DFT results

Within r2SCAN+SOC, Ta4Ga3Al (Pmm2) is found to have a D(E) averaged from about 0.2 eV below to about 0.2 eV above EF of 0.210 states/eV per atom.

Within MACE-MPA-0 (machine-learned potential), Si3NbO8 (Cmmm) (remark: without LO-TO splitting) is found to have a highest phonon wavenumber at q = 0 (without LO–TO splitting) of 873 1/cm.

Within HSE06 hybrid DFT, FeIr2Zn (R-3m) (spins up-up-down-down) is found to have a theoretical band gap Eg of 0.00 eV.

Within rMS-RPBEl, Na2TiF6 (P-31m) is found to have a heat of formation of -3.06 eV/atom.

Within r2SCAN+rVV10, Mo2RuCo (P4/mmm) is found to have a volume per atom of 13.6 A^3/atom.

Within r2SCAN meta-GGA, L12 Ag3In is found to have a volume per atom of 18.4 A^3/atom. As measured, it has a volume of 17.79 Å³/atom (diffraction).

Within rev-vdW-DF2, ScSeCl (Pmmn) is found to have a bulk modulus B0 of 31 GPa.

Within GFN1-xTB (tight binding), MoCo3Si4 (R3) ((0001) in-plane biaxial strain of -0.5%) is found to have an energy difference ΔE with respect to the unstrained lattice of 0.387 meV/atom and a mean in-plane stress σ∥ (positive = tensile) of -0.848 GPa.

Sc3IrRhPb (I4/mmm) (I4/mmm order with 100% unlike pairs) was studied in r2SCAN meta-GGA, where its D(E) averaged from about 0.4 eV below to about 0.4 eV above EF equals 0.517 states/eV per atom.

Within rVV10, Ge2H2Cl4 (P21/c) is found to have a volume per atom of 22.7 A^3/atom.

Within PBEsol+D3(BJ), Ca6Cd2N (Fm-3m) ((111) in-plane biaxial strain of +0.5%) is found to have a D(E) averaged from about 0.2 eV below to about 0.2 eV above EF of 0.833 states/eV per atom.

Cu2Ag (P63/mmc) was studied in PET-OMAD-S (machine-learned potential), where its elastic stiffness c11 equals 150.1 GPa, its elastic stiffness c12 equals 199.5 GPa, its elastic stiffness c13 equals 57.73 GPa, its elastic stiffness c33 equals 287.4 GPa and its elastic stiffness c44 equals 5.46 GPa.

MoNi5 (Cmmm) was studied in SevenNet-0 (machine-learned potential) (remark: without LO-TO splitting), where its highest phonon wavenumber at q = 0 (without LO–TO splitting) equals 279 1/cm.

In4NP2Sb (Pm) was studied in HSE06 hybrid DFT (remark: doubtful: it includes the strain energy of another functional's geometry), where its heat of formation equals 0.00 eV/atom.

Within r2SCAN+D3(BJ)-ATM, C10H10Cl2ZnN6O2 (P-1) is found to have a volume per atom of 10.2 A^3/atom.

Within r2SCAN meta-GGA, CaSc2O4 (Pnma) is found to have a volume per atom of 11.8 A^3/atom. As measured, CaSc2O4 (Pnma) has a volume of 11.80 Å³/atom (diffraction).

Within DFT-LDA, Pb3HgZnS5 (R3m) (remark: doubtful: it includes the strain energy of another functional's geometry) is found to have a heat of formation of -0.46 eV/atom.

Within AK13, InGa5Te3Se3 (Cm) (under an applied pressure of 1 GPa) is found to have a theoretical direct band gap of 1.713 eV.

B11 TiAg ([110] axis strained uniaxially by -0.8%) was studied in EAM (force field), where its energy difference ΔE with respect to the unstrained lattice equals 0.165 meV/atom and its stress along the uniaxial loading direction (positive for tension) equals -0.302 GPa.

Ga4NP2As (P3m1) was studied in DFT (PBEsol), where its volume per atom equals 18.4 A^3/atom.

Within MACE-MPA-0 (machine-learned potential), Pd6AgAl2 (Fmmm) (remark: without LO-TO splitting) is found to have a highest phonon wavenumber at q = 0 (without LO–TO splitting) of 248 1/cm.

NbSi (Amm2) was studied in r2SCAN meta-GGA, where its volume per atom equals 15.9 A^3/atom.

LuZrFeGe2 (C2/m) (on the lattice of ScZrFeGe2) was studied in r2SCAN meta-GGA, where its mean nearest-neighbor separation equals 2.492 Å and its mean bond length between the Lu site and its 10 nearest neighbours equals 2.882 Å.

Within DFT (PBEsol), ZnSe (P63mc) (uniaxial ε_[11-20] = -2.4%, ε⊥ = 0) (remark: doubtful) is found to have a static dielectric constant κ of 9.9. As measured, unstrained ZnSe (F-43m) has a static permittivity of 9.1 (clamped).

V2Sn3S3Se7 (P3m1) (lattice parameters set to V2Pt3S3Se7 values) was studied in rev-vdW-DF2, where its D(E) averaged from about 0.4 eV below to about 0.4 eV above EF equals 0.438 states/eV per atom, its spin polarization around the Fermi energy equals 62.61 % and its max. atomic spin moment ms equals 1.383 μ_B.

Within MS-PBEl, MgZr3Pt2 (P4/mmm) is found to have a heat of formation of -0.65 eV/atom.

Within MACE-MPA-0 (machine-learned potential), Rb2In2PbSn (P4mm) is found to have an elastic stiffness c44 of 5.85 GPa, an isotropic Poisson ratio (VRH) of 0.271, an isotropic aggregate VP of 2.078 km s⁻¹, a transverse wave speed cT in a polycrystalline solid of 1.164 km s⁻¹ and a Debye characteristic temperature from elastic data of 114.6 K.

Within r2SCAN meta-GGA, Co2Pt6Ni (Fmmm) is found to have an a of 3.843 Å, a b of 11.34 Å, a unit cell dimension c of 11.54 Å, a D_calc of 17.78 g/cc and a mean nearest-neighbor separation of 2.601 Å.

Within AM05, VCd3 (Pm-3m) ([110] axis strained uniaxially by -1%) (remark: not the ground state) is found to have a D(E) averaged from about 0.2 eV below to about 0.2 eV above EF of 1.025 states/eV per atom, an average electron speed at the Fermi level of 2.914 10⁵ m/s, a spin polarization around the Fermi energy of 26.41 %, a max. atomic spin moment ms of 2.455 μ_B, an energy difference ΔE with respect to the unstrained lattice of 0.520 meV/atom and a stress along the uniaxial loading direction (positive for tension) of -0.791 GPa.

Within r2SCAN meta-GGA, Cr4Ge2CN (P-3m1) (moments aligned ferromagnetically) is found to have a heat of formation of -0.17 eV/atom.

Sr4Au3Sb (I4/mmm) ((001) in-plane biaxial strain of +2%) was studied in HSE06 hybrid DFT, where its volume per atom equals 30.5 A^3/atom.

α-TeO2 (P41212) (+1% uniaxial strain along [001]) was studied in SevenNet-0 (machine-learned potential), where its volume per atom equals 15.9 A^3/atom. When unstrained TeO2 (P41212) is measured, the volume is 14.70 Å³/atom (diffraction).